r²SCAN+D3(BJ) run on TaS2 in Cmcm, #63 finished: a = 3.319 Å, b = 5.756 Å, c-axis length = 12.09 Å, D_calc = 7.047 g cm⁻³, average nearest-neighbor distance = 2.465 Å, average nearest-neighbor distance around Ta (CN = 6) = 2.467 Å [observed: TaS2 (hexagonal): density = 6.86 g/cm³ (298 K)]
DFT-r2SCAN run on hexagonal ZrO in P-62m, #189, Zr-site Sb (6-fold site), 5.56% Sb-doped finished: a = 5.298 Å, c-axis length = 3.236 Å, ⟨d⟩ from the doped site to its 6 NNs = 2.459 Å, lattice volume change on a per-atom basis = 1.891 %
DFT-r2SCAN run on Mg3Ag4Al in I4/mmm finished: a = 4.611 Å, c-axis length = 13.10 Å
DFT-r2SCAN run on Sr2Pd4CuGa3 in P-4m2, #115, Pd-site Zn (site 1 of 3), 6.25% Zn-doped finished: a = 4.396 Å, c-axis length = 10.17 Å, ⟨d⟩ from the doped site to its 4 NNs = 2.536 Å, lattice volume change on a per-atom basis = 0.442 %
DFT-HSE06 run on PtS in P42/m, #84 finished: a = 6.431 Å, c-axis length = 6.597 Å
DFT-r2SCAN run on TiAl2 in Cmmm, #65, Al-site Mo (site 1 of 3), 1 in every 24 substituted finished: a = 3.926 Å, b = 11.98 Å, c-axis length = 4.016 Å, ⟨d⟩ from the doped site to its 12 NNs = 2.774 Å, lattice volume change on a per-atom basis = 0.126 %
DFT-r2SCAN run on Heusler HfCu2Al finished: a = 6.160 Å [observed: a = 6.172 Å]
DFT-r2SCAN run on HfZrCu6 in Pmm2, #25, Cu-site Au (site 3 of 4), 1 in every 24 substituted finished: a = 4.442 Å, b = 5.661 Å, c-axis length = 4.528 Å, ⟨d⟩ from the doped site to its 12 NNs = 2.769 Å, lattice volume change on a per-atom basis = 1.415 %
DFT-r2SCAN run on Mg3BN3 in P4/mmm, #123 finished: a = 3.077 Å, c-axis length = 7.845 Å, D_calc = 2.811 g cm⁻³, average nearest-neighbor distance = 1.749 Å, average nearest-neighbor distance around Mg (CN = 4) = 2.186 Å [observed: Mg3BN3 (hexagonal, Mg3BN3(I), low-pressure phase, P63/mmc): density = 2.4 g/cm³ (calculated from lattice parameters)]
DFT-r2SCAN run on Sn2HgS3 in I4/mmm, #139 finished: a = 3.985 Å, c-axis length = 17.53 Å, D_calc = 6.373 g cm⁻³, average nearest-neighbor distance = 2.821 Å, shortest interatomic distance = 2.818 Å
DFT-r2SCAN run on Ni3Ti-type TiPt3 finished: a = 5.550 Å, c-axis length = 9.040 Å [observed: a = 5.52, c = 9.019 Å (D0_24)]
DFT-r2SCAN run on CaMgScIn in F-43m, Y substituting for Sc, 1 in 8 finished: a = 7.426 Å, ⟨d⟩ from the doped site to its 8 NNs = 3.280 Å, lattice volume change on a per-atom basis = 1.184 %
DFT-r2SCAN run on La2Ag2Al3 in C2/m, #12, Al-site Ni (5-fold site), 1 in every 12 substituted finished: a = 10.96 Å, b = 4.591 Å, c-axis length = 6.858 Å, ⟨d⟩ from the doped site to its 5 NNs = 2.722 Å, lattice volume change on a per-atom basis = -1.156 %
DFT-r2SCAN run on MgPdAu6 in Fmmm finished: a = 5.780 Å, b = 8.128 Å, c-axis length = 11.62 Å, D_calc = 15.97 g cm⁻³, average nearest-neighbor distance = 2.857 Å, shortest interatomic distance = 2.835 Å
DFT-r2SCAN run on BeZnTe2 in Pmn21 finished: a = 4.154 Å, b = 8.334 Å, c-axis length = 5.886 Å
r²SCAN+D3(BJ) run on PtTe in R-3m, #166, Te-site P, 1 in every 26 substituted finished: a = 3.943 Å, c-axis length = 20.22 Å, ⟨d⟩ from the doped site to its 3 NNs = 2.266 Å, lattice volume change on a per-atom basis = -0.545 %
DFT-r2SCAN run on Sr2Cu4GeAs3 in C222, #21, Sr-site Hf, 1 in every 6 substituted finished: a = 5.961 Å, b = 5.916 Å, c-axis length = 10.36 Å, ⟨d⟩ from the doped site to its 16 NNs = 3.283 Å, lattice volume change on a per-atom basis = -1.248 %
DFT-r2SCAN run on In4N2PAs in P-42m, #111 finished: a = 5.510 Å, c-axis length = 5.479 Å
DFT-PBEsol run on Sn5SiGe6 in P1, #1 finished: a = 4.249 Å, b = 7.395 Å, c-axis length = 11.31 Å
DFT-r2SCAN run on LiZr3 in I4/mmm, #139 finished: a = 4.367 Å, c-axis length = 8.932 Å
DFT-r2SCAN run on KNa4I5 in Immm, #71 finished: a = 4.631 Å, b = 6.655 Å, c-axis length = 23.34 Å
DFT-PBEsol run on V3Mo3B4 in C2, #5, vanadium-site Mn (12-fold site), 1 in every 9 substituted finished: a = 8.180 Å, b = 8.200 Å, c-axis length = 3.080 Å, ⟨d⟩ from the doped site to its 12 NNs = 2.528 Å, lattice volume change on a per-atom basis = -0.539 %
DFT-r2SCAN run on NaTl2BiI6 in R3, #146 finished: a = 8.506 Å, c-axis length = 21.21 Å
DFT-r2SCAN run on Hf6CN5 in R-3, #148, N-site As (site 1 of 3), 1 in every 20 substituted finished: a = 5.522 Å, c-axis length = 16.50 Å, ⟨d⟩ from the doped site to its 6 NNs = 2.491 Å, lattice volume change on a per-atom basis = 2.870 %